Computed values

## tetragonal YNbO4 (space group I41/a)
vdW-DF3-opt2 results
remark: doubtful
hole effective mass mh* harmonically averaged over directions: 2.047 mₑ

## KCuC2 (space group P4/mmm, #123)
r2SCAN+D3(BJ) results
electron effective mass: 0.52 mₑ

## Cd2PtSn (space group Cmc21, #36), uniaxial [001] strain of +1%, laterally clamped
optB88-vdW results
theoretical E_gap: 0.0 eV

## orthorhombic SrMoO3, -0.8% equibiaxial strain in (001)
HSE03 results
remark: doubtful
electronic DOS in a window of about ±0.4 eV centered on the Fermi energy: 0.319 states/eV per atom
strain energy: 1.639 meV per atom
mean in-plane stress σ∥ (positive = tensile): -2.664 GPa

## ZrSnPt2Se8 (space group P1, #1), +1% equibiaxial strain in (001)
r2SCANh results
theoretical min. direct gap: 1.560 eV

## MgPd5Al2 (space group I4/mmm)
r²SCAN results
E_f: -0.8 eV per atom

## VCo3 (space group Pm-3m, #221)
SOGGA results
electronic DOS in a window of about ±0.2 eV centered on the Fermi energy: 0.861 states/eV per atom
Fermi-surface average of vF: 2.779 10⁵ m/s

## Fe4Ni3 (space group I4/mmm)
EAM (force field) results
remark: doubtful: it relaxed to a cell whose proportions differ from the given one's by over 8%
atomic volume: 11 A^3/atom

## Pd6AuLi (space group P4/mmm)
PET-MAD-S 1.6 (machine-learned potential) results
E_f: -0.2 eV per atom

## Au2C2N2SeS (space group Pm, #6)
r²SCAN results
hole effective mass mh* harmonically averaged over directions: 0.942 mₑ

## Pd8CuAgIn6 (space group I4/mmm, #139)
SOGGA results
remark: doubtful: it includes the strain energy of another functional's geometry
E_f: -0.4 eV per atom

## MnTeS2 (space group R-3m, #166), +2% equibiaxial strain in (0001)
PBEsol+DMFT results
largest long-lived d-shell local moment in the paramagnetic state: 2.687 Bohr magnetons
maximum equal-time d-shell moment: 3.039 Bohr magnetons

## LaScCu2O4 (space group P-3m1)
HSE results
D_calc: 5.000 g cm⁻³
mean nearest-neighbour distance: 1.941 angstrom
lattice parameter a: 3.546 angstrom
lattice parameter c: 11.44 angstrom
average distance from the Sc site to its 6 nearest neighbors: 2.232 angstrom

## LaIrFeB2 (space group I-4m2, #119), constrained to the ScIrFeB2 lattice
GGA-PBEsol results
theoretical E_gap: 0.0 eV

## Cu6MgGe (space group Amm2, #38)
MS-B86bl results
electronic DOS in a window of about ±0.4 eV centered on the Fermi energy: 0.285 states/eV per atom

## 4H-NbSe2
GFN1-xTB (tight binding) results
remark: doubtful: it relaxed to a cell whose proportions differ from the given one's by over 8%
electronic DOS in a window of about ±0.4 eV centered on the Fermi energy: 1.122 states/eV per atom

## CeRuAsO (space group P4/nmm, #129)
GGA-PBEsol results
lattice parameter a: 4.056 angstrom
lattice parameter c: 7.912 angstrom
D_calc: 8.472 g cm⁻³
mean nearest-neighbour distance: 2.371 angstrom
experiment: a = 4.096 Å

## CsRbAgBi (space group Amm2, #38)
GGA-PBEsol results
softest optical mode frequency at q = 0 (negative if unstable): 24.36 cm-1

## Pt3Ni5 (space group R3m, #160), nonmagnetic calculation
r²SCAN results
atomic volume: 13 A^3/atom

## Cu2ZnSnS4 (space group Pmn21), at 8 GPa
M08-HX results
theoretical E_gap: 4.5 eV

## AlB2-type CrB2, -1.5% equibiaxial strain in (0001)
PET-OMat-S (machine-learned potential) results
remark: without LO-TO splitting
highest Γ-point phonon frequency: 959 cm-1

## LaAg3Al2 (space group P6/mmm, #191)
HSE results
E_f: -0.3 eV per atom

## SrCa4MgSe6 (space group C2/m, #12)
GGA-PBEsol results
hole effective mass mh* harmonically averaged over directions: 0.378 mₑ
median optical transition energy: 5.455 eV

## Cu5Sn (space group Cmmm), at 4 GPa
r²SCAN results
atomic volume: 13 A^3/atom

## Cu2ZnSnSSe3 (space group P1, #1)
PET-MAD-S 1.6 (machine-learned potential) results
atomic volume: 22 A^3/atom

## Sr6Ga2O (space group Fm-3m, #225)
WC results
E_f: -0.7 eV per atom

## TaCr2AlC2 (space group P63/mmc, #194)
GGA-PBEsol results
E_f: -0.3 eV per atom

## PtMoO4 (space group P2/c, #13), constrained to the NiMoO4 lattice
LDA results
electronic DOS in a window of about ±0.4 eV centered on the Fermi energy: 0.271 states/eV per atom

## Hf8Ir4As3P (space group Cm, #8)
PET-OMat-S (machine-learned potential) results
E_f: -1.0 eV per atom

## Mo3S4Se2 (space group Cm, #8)
r2SCAN+D3(BJ) results
hole effective mass mh* harmonically averaged over directions: 0.772 mₑ

## Ni6CuAgGa4 (space group I4/mmm, #139)
LDA (VWN) results
electronic DOS in a window of about ±0.4 eV centered on the Fermi energy: 0.498 states/eV per atom

## wadsleyite (Mg2SiO4) (space group Imma), +2.4% biaxial strain in the (001) plane
r²SCAN results
strain energy: 11.67 meV per atom
mean in-plane stress σ∥ (positive = tensile): 8.005 GPa